Computed values

| Crystal | Space group | Case | experiment | Method | Remark | Volume [Å³ per atom] |
|---|---|---|---|---|---|---|
| Cs2CoClF5 | I4mm | - | - | HSE06 | doubtful | 22.6 |
| AgHg2InSe4 | I-42m | - | - | r²SCAN | - | 28.8 |
| Co4HfNbSi4 | Cmmm | - | - | GGA-PBEsol | - | 12.7 |
| BaLaPd2P2 | P-3m1 | - | - | LDA | - | 21.6 |
| CoNiCu10 | C2/m | - | - | r²SCAN+rVV10 | - | 11.2 |
| IrSiTe | P21/c | - | - | GGA-PBEsol | - | 19.1 |
| H3Na2Rb | Immm | uniaxial [001] strain of +1.5% | - | r²SCAN0 | - | 18.3 |
| Ca2Ta2O7 | Fd-3m | at 5 GPa | Ca2Ta2O7 (Fd-3m) at ambient pressure: volume 12.67 Å³/atom (diffraction) | PET-OMat-S (machine-learned potential) | - | 12.8 |
| Mn2Ni9Pt | P-3m1 | - | - | GGA-PBEsol | - | 11.1 |
| hexagonal Gd2O2S | - | - | volume 17.12 Å³/atom (diffraction) | GGA-PBEsol | - | 16.7 |
| Ba2Ga2O5 | Imma | - | - | r²SCAN | - | 14.4 |
| CuAl2-type NiTa2 | - | +1% (100) biaxial strain | unstrained NiTa2 (I4/mcm): volume 15.55 Å³/atom (diffraction) | r²SCAN+SOC | - | 15.6 |